Calculated properties

Within DFT (r2SCAN), hexagonal Mg-Zr-Sn compound MgZr6Sn [P-6m2] is found to have a cell length a of 6.330 Å and a c of 5.168 Å. As substituting for S (site 3 of 3) in ZrPtS3Te [P3m1] (16.7% As) was studied in r²SCAN+rVV10, where its cell length a equals 3.718 Å, its c equals 11.57 Å, its average distance from the dopant site to its 3 nearest neighbors equals 2.471 Å and its change in cell volume per atom equals 0.406 %. Mg2SeTe [I-42d] was studied in hybrid DFT (HSE06), where its cell length a equals 6.213 Å, its c equals 12.37 Å, its crystal density equals 3.550 g/cm^3, its mean nearest-neighbour (NN) spacing equals 2.641 Å and its shortest interatomic distance equals 2.593 Å. cubic cesium vanadium chloride CsVCl6 [F-43m] was studied in hybrid DFT (HSE06), where its cell length a equals 10.43 Å, its crystal density equals 2.322 g/cm^3, its mean nearest-neighbour (NN) spacing equals 2.430 Å and its shortest interatomic distance equals 2.248 Å. Within DFT (r2SCAN), the point defect Hf_Ti (site 2 of 4) in rhombohedral Ti4CrCN4 [R3m] (1/16 substitution) is found to have a cell length a of 3.015 Å, a c of 36.66 Å, an average distance from the dopant site to its 6 nearest neighbors of 2.196 Å and a change in cell volume per atom of 1.324 %. The point defect Cu_Ag in orthorhombic AgNCO [Cmcm] (25% Cu doping) was studied in HSE06+D3, where its cell length a equals 3.980 Å, its lattice parameter b equals 10.68 Å, its c equals 5.736 Å, its average distance from the dopant site to its 2 nearest neighbors equals 1.896 Å and its change in cell volume per atom equals -4.168 %. monoclinic RbGeF2Cl [P21/m] was studied in DFT (r2SCAN), where its cell length a equals 5.562 Å. triclinic Pb3Cd3S5Se [P1] was studied in DFT (r2SCAN), where its cell length a equals 4.057 Å, its lattice parameter b equals 7.034 Å and its c equals 10.78 Å. Within DFT (r2SCAN), monoclinic copper indium gallium selenide Cu3In2GaSe6 [C2] is found to have a cell length a of 8.110 Å, a lattice parameter b of 11.49 Å, a c of 12.83 Å and an angle between the a and c axes of the conventional cell of 108.4 deg. Within DFT (r2SCAN), hexagonal Pd-Au-Zn compound Pd2AuZn6 [P-62m] is found to have a cell length a of 7.402 Å, a c of 2.792 Å, a crystal density of 10.05 g/cm^3, a mean nearest-neighbour (NN) spacing of 2.629 Å and a shortest interatomic distance of 2.568 Å. Within DFT (r2SCAN), the point defect In_Sn in cubic Pd-Sn compound Pd7Sn [Fm-3m] (1/4 substitution) is found to have a cell length a of 7.917 Å, an average distance from the dopant site to its 12 nearest neighbors of 2.805 Å and a change in cell volume per atom of -0.068 %. The point defect Zr_Ti in monoclinic ferric titanate [C2/c] (1/4 substitution) was studied in DFT (r2SCAN), where its cell length a equals 10.14 Å, its lattice parameter b equals 5.061 Å, its c equals 7.070 Å, its average distance from the dopant site to its 6 nearest neighbors equals 2.087 Å and its change in cell volume per atom equals 2.237 %. monoclinic cobalt nickel zinc silicide Co6Ni4ZnSi19 [C2] was studied in DFT (r2SCAN), where its cell length a equals 5.337 Å, its lattice parameter b equals 26.80 Å and its c equals 5.336 Å. Within DFT (r2SCAN), the point defect Ba_Sr in trigonal potassium strontium niobium oxide KSr2Nb3O9 [P-3m1] (1/4 substitution) is found to have a cell length a of 5.707 Å, a c of 6.983 Å, an average distance from the dopant site to its 12 nearest neighbors of 2.861 Å and a change in cell volume per atom of 0.822 %. The point defect Sn_In in rhombohedral InGa3BP5 [R3m] (1/7 substitution) was studied in DFT (r2SCAN), where its cell length a equals 3.799 Å, its c equals 47.00 Å, its average distance from the dopant site to its 4 nearest neighbors equals 2.471 Å and its change in cell volume per atom equals -0.039 %. Within DFT (r2SCAN), Zn substituting for Al in rhombohedral LaAlO3 [R-3c] (1 in 14) is found to have a cell length a of 5.389 Å, a c of 13.13 Å, an average distance from the dopant site to its 6 nearest neighbors of 2.004 Å and a change in cell volume per atom of 0.955 %. Within DFT (r2SCAN), Sr2N2I [P-1] is found to have a cell length a of 4.270 Å, a lattice parameter b of 7.004 Å and a c of 8.191 Å. A (101) film of La3Ta2N6 (about 12 Å thick) was studied in DFT (PBEsol), where its cell length a equals 4.047 Å, its lattice parameter b equals 20.36 Å, its mean nearest-neighbour (NN) spacing equals 2.114 Å and its height difference Δz between the highest and lowest atoms equals 11.40 Å. Cl substituting for S (site 2 of 2) in a sheet of NiCuS4 (1 in 24) was studied in DFT (r2SCAN), where its cell length a equals 5.268 Å, its lattice parameter b equals 10.48 Å, its height difference Δz between the highest and lowest atoms equals 2.522 Å, its average distance from the dopant site to its 3 nearest neighbors equals 2.517 Å and its areal strain based on area per atom equals -0.327 %. Within DFT (r2SCAN), the point defect Pb_Si in orthorhombic Pd4SiP [Fddd] (1/4 substitution) is found to have a cell length a of 8.313 Å, a lattice parameter b of 8.318 Å, a c of 11.17 Å, an average distance from the dopant site to its 8 nearest neighbors of 2.767 Å and a change in cell volume per atom of 4.710 %. Within DFT (r2SCAN), Bi substituting for Ge in Ta2GeO6 [Cc] (1 in 4) is found to have a cell length a of 16.92 Å, a lattice parameter b of 4.862 Å, a c of 5.558 Å, an average distance from the dopant site to its 3 nearest neighbors of 2.200 Å and a change in cell volume per atom of 0.449 %. Within hybrid DFT (HSE06), triclinic scandium gold oxide Sc3AuO6 [P-1] is found to have a cell length a of 3.268 Å, a lattice parameter b of 5.267 Å, a c of 6.781 Å, a crystal density of 6.225 g/cm^3, a mean nearest-neighbour (NN) spacing of 2.020 Å and a shortest interatomic distance of 1.975 Å. Within DFT (r2SCAN), the point defect Hg_Cd (site 5 of 6) in orthorhombic Cd2SSe [Pmm2] (1/16 substitution) is found to have a cell length a of 4.251 Å, a lattice parameter b of 8.505 Å, a c of 12.00 Å, an average distance from the dopant site to its 4 nearest neighbors of 2.638 Å and a change in cell volume per atom of 0.175 %. A (10-10) slab of cesium molybdenum telluride CsMo3Te3 (~9 Å thick) was studied in DFT (PBEsol), where its cell length a equals 4.569 Å, its lattice parameter b equals 10.09 Å, its mean nearest-neighbour (NN) spacing equals 2.852 Å and its height difference Δz between the highest and lowest atoms equals 5.963 Å. Within DFT (r2SCAN), the point defect Se_As in trigonal Al4N2PAs [P3m1] (1/4 substitution) is found to have a cell length a of 3.517 Å, a c of 11.63 Å, an average distance from the dopant site to its 4 nearest neighbors of 2.431 Å and a change in cell volume per atom of 0.569 %. Within DFT (PBEsol), the point defect Cu_Co in cubic Sc-Co-Al compound ScCo4Al [F-43m] (1/16 substitution) is found to have a cell length a of 6.662 Å, an average distance from the dopant site to its 6 nearest neighbors of 2.387 Å and a change in cell volume per atom of 0.601 %. P substituting for Sb (site 2 of 3) in Al6AsSb5 [C2] (1 in 20) was studied in DFT (r2SCAN), where its cell length a equals 13.56 Å, its lattice parameter b equals 6.060 Å, its c equals 8.571 Å, its average distance from the dopant site to its 4 nearest neighbors equals 2.442 Å and its change in cell volume per atom equals -1.443 %. triclinic ZrMo3S7Cl [P1] (long dopant–dopant distance) was studied in r²SCAN+D3(BJ), where its cell length a equals 6.514 Å, its lattice parameter b equals 6.554 Å, its c equals 12.60 Å and its minimum distance between the two chlorine atoms equals 6.306 Å. The point defect Li_Mn in G-phase MnAl12 (1/4 substitution) was studied in DFT (r2SCAN), where its cell length a equals 7.449 Å, its average distance from the dopant site to its 12 nearest neighbors equals 2.734 Å and its change in cell volume per atom equals 1.370 %. Within DFT (r2SCAN), Fe3Al2Ge [P63/mmc] is found to have a cell length a of 4.873 Å, a c of 7.561 Å, a crystal density of 6.281 g/cm^3, a mean nearest-neighbour (NN) spacing of 2.497 Å and a shortest interatomic distance of 2.361 Å. Within DFT (r2SCAN), Hf2Zr5TaN8 [P1] is found to have a cell length a of 3.148 Å, a lattice parameter b of 6.309 Å and a c of 9.972 Å. Measurements on CrCoPt2 (P4/mmm) find a = 3.819, c = 3.746 Å (diffraction). tetragonal Cr-Co-Pt compound CrCoPt2 [P4/mmm] was studied in DFT (PBEsol) (remark: doubtful), where its cell length a equals 3.790 Å and its c equals 3.680 Å.